{"compound": "Ru5Ni", "space_group": "No. 187", "method": "DFT-PBEsol", "lowest zone-center optical phonon frequency (negative if imaginary) [cm-1]": 83.41}
{"compound": "In2SiO", "space_group": "I-42d", "method": "MACE-MPA-0 (machine-learned potential)", "lowest zone-center optical phonon frequency (negative if imaginary) [cm-1]": -26.34}
{"compound": "Mg4SSe3", "space_group": "Pm-3m", "system": "at 9 GPa", "method": "DFT-PBEsol", "lowest zone-center optical phonon frequency (negative if imaginary) [cm-1]": 76.60, "direction-averaged lattice contribution to the thermal conductivity at room temperature [W/m·K]": 20.05, "isotropic average of the lattice thermal conductivity tensor at room temperature in the absence of isotopic disorder [W/m·K]": 20.97}
{"compound": "Cu2AlBS4", "space_group": "I-4", "system": "-0.8% biaxial strain in the (001) plane", "method": "hybrid DFT (HSE06)", "lowest zone-center optical phonon frequency (negative if imaginary) [cm-1]": 87.74}
{"compound": "CdGa4Bi4Te", "space_group": "No. 160", "method": "MACE-MPA-0 (machine-learned potential)", "lowest zone-center optical phonon frequency (negative if imaginary) [cm-1]": 21.23}
{"compound": "alpha-SnS", "method": "DFT-PBEsol", "remark": "doubtful: it relaxed to a cell whose proportions differ from the given one's by over 8%", "lowest zone-center optical phonon frequency (negative if imaginary) [cm-1]": 38.29, "direction-averaged lattice contribution to the thermal conductivity at room temperature [W/m·K]": 2.087, "isotropic average of the lattice thermal conductivity tensor at room temperature in the absence of isotopic disorder [W/m·K]": 2.123, "observed": "thermal conductivity 2.42 W/(m K) (single crystal, 300 K, light flash and DSC)"}
{"compound": "α′-Ag3In", "system": "[111] axis strained uniaxially by -0.5%", "method": "DFT (r2SCAN)", "remark": "doubtful: the k-mesh, or the interpolation on it, may be too coarse", "lowest zone-center optical phonon frequency (negative if imaginary) [cm-1]": 89.17}
{"compound": "hexagonal Na3Sb", "space_group": "P63/mmc", "system": "at 2 GPa", "method": "DFT-PBEsol", "lowest zone-center optical phonon frequency (negative if imaginary) [cm-1]": 41.49}
{"compound": "HfZn5", "space_group": "No. 65", "method": "hybrid DFT (HSE06)", "lowest zone-center optical phonon frequency (negative if imaginary) [cm-1]": 91.74}
{"compound": "rock-salt BaO", "space_group": "No. 225", "system": "-2.4% (001) biaxial strain", "method": "DFT (LDA)", "lowest zone-center optical phonon frequency (negative if imaginary) [cm-1]": -90.45, "mean electronic dielectric constant ε∞": 4.340, "zero-frequency electronic refractive index (directional average)": 2.083, "birefringence n∥ − n⊥ relative to the optic axis": -0.029, "observed": "unstrained BaO (Fm-3m): electronic permittivity 4 (298 K), refractive index 1.98 (at 589.3 nm, 293 K)"}
{"compound": "HfPbSe3Te", "space_group": "P3m1", "system": "+2.4% biaxial strain in the (0001) plane, other dimensions held", "method": "r2SCAN+D3(BJ)", "lowest zone-center optical phonon frequency (negative if imaginary) [cm-1]": 15.63}
{"compound": "Pb2Sn2Se2TeS", "space_group": "No. 8", "system": "[010] axis strained uniaxially by -1.6%", "method": "DFT-PBEsol", "remark": "doubtful: this method may have relaxed the cell to another structure than the given one", "lowest zone-center optical phonon frequency (negative if imaginary) [cm-1]": 35.08}
{"compound": "AgSb2Sn", "space_group": "No. 99", "method": "DFT-PBEsol", "lowest zone-center optical phonon frequency (negative if imaginary) [cm-1]": 31.12}
{"compound": "ZnSnF6", "space_group": "R-3", "system": "+3% biaxial strain in the (0001) plane, other dimensions held", "method": "DFT-PBEsol", "lowest zone-center optical phonon frequency (negative if imaginary) [cm-1]": 80.68, "mean electronic dielectric constant ε∞": 2.334, "zero-frequency electronic refractive index (directional average)": 1.528, "birefringence n∥ − n⊥ relative to the optic axis": 0.009}
{"compound": "TiNi3", "space_group": "No. 221", "system": "keeping the TiRh3 lattice", "method": "DFT (r2SCAN)", "lowest zone-center optical phonon frequency (negative if imaginary) [cm-1]": 123.6}
{"compound": "BaCaMo4O8", "space_group": "No. 38", "system": "[001] axis strained uniaxially by +2.4%", "method": "DFT (r2SCAN)", "lowest zone-center optical phonon frequency (negative if imaginary) [cm-1]": 84.85}
{"compound": "La2S3", "space_group": "No. 164", "method": "DFT-PBEsol", "lowest zone-center optical phonon frequency (negative if imaginary) [cm-1]": 79.97, "mean electronic dielectric constant ε∞": 7.326, "zero-frequency electronic refractive index (directional average)": 2.707, "birefringence n∥ − n⊥ relative to the optic axis": -0.021, "observed": "La2S3 (phase not stated): refractive index 2.85 (at 589 nm, only one index listed); La2S3 (γ, Th3P4-defect structure, I-43d): electronic permittivity 7"}
{"compound": "YZn2Ga2", "space_group": "No. 139", "system": "pressurized to 4.5 GPa", "method": "SevenNet-l3i5 (machine-learned potential)", "lowest zone-center optical phonon frequency (negative if imaginary) [cm-1]": 53.68}
{"compound": "Al3BP3As", "space_group": "No. 25", "method": "DFT-PBEsol", "lowest zone-center optical phonon frequency (negative if imaginary) [cm-1]": 58.14}
{"compound": "MgCdHgZnTe4", "space_group": "Pm", "method": "MACE-MPA-0 (machine-learned potential)", "lowest zone-center optical phonon frequency (negative if imaginary) [cm-1]": 28.83}
{"compound": "BiSbOS2", "space_group": "No. 129", "system": "+1.5% (001) biaxial strain", "method": "rVV10", "lowest zone-center optical phonon frequency (negative if imaginary) [cm-1]": -151.2}
{"compound": "K3AuI2", "space_group": "No. 139", "method": "rev-vdW-DF2", "lowest zone-center optical phonon frequency (negative if imaginary) [cm-1]": 25.66}
{"compound": "Be3MgSeTe3", "space_group": "No. 160", "system": "[0001] axis strained uniaxially by -1.6%", "method": "DFT (r2SCAN)", "lowest zone-center optical phonon frequency (negative if imaginary) [cm-1]": 37.86}
{"compound": "KInO2", "space_group": "No. 194", "system": "under biaxial strain of +2% in the (11-20) plane, other dimensions fixed", "method": "hybrid DFT (HSE06)", "lowest zone-center optical phonon frequency (negative if imaginary) [cm-1]": 45.58}
{"compound": "CaSr4", "space_group": "No. 166", "method": "hybrid DFT (HSE06)", "lowest zone-center optical phonon frequency (negative if imaginary) [cm-1]": 64.54}
{"compound": "CaNi3Zn2", "space_group": "No. 191", "method": "DFT-PBEsol", "lowest zone-center optical phonon frequency (negative if imaginary) [cm-1]": 62.63, "basal-plane resistivity due to electron-phonon scattering at room temperature [μΩ·cm]": 25.30, "phonon-limited electrical resistivity ρc at room temperature [μΩ·cm]": 5.139, "λep": 0.229, "electron mean free path λ (300 K) [nm]": 10.78}
{"compound": "Hf3InN", "space_group": "No. 47", "method": "PET-OMAD-S (machine-learned potential)", "lowest zone-center optical phonon frequency (negative if imaginary) [cm-1]": 86.83}
{"compound": "Ti3Mg2", "space_group": "No. 166", "method": "EAM (force field)", "lowest zone-center optical phonon frequency (negative if imaginary) [cm-1]": 153.6}
{"compound": "Li2O", "space_group": "Fm-3m", "system": "+1.5% uniaxial strain along [001]", "method": "hybrid DFT (HSE06)", "lowest zone-center optical phonon frequency (negative if imaginary) [cm-1]": 441.1}
{"compound": "H3BOF4", "space_group": "No. 2", "system": "pressurized to 3 GPa", "method": "r2SCAN+D3(BJ)", "lowest zone-center optical phonon frequency (negative if imaginary) [cm-1]": 98.15}
{"compound": "CdZnSn2As4", "space_group": "No. 82", "system": "pressurized to 1.5 GPa", "method": "MACE-MPA-0 (machine-learned potential)", "lowest zone-center optical phonon frequency (negative if imaginary) [cm-1]": 43.21}
{"compound": "Sr2ZnO2Cl2", "space_group": "C2/m", "method": "AM05", "lowest zone-center optical phonon frequency (negative if imaginary) [cm-1]": 68.54}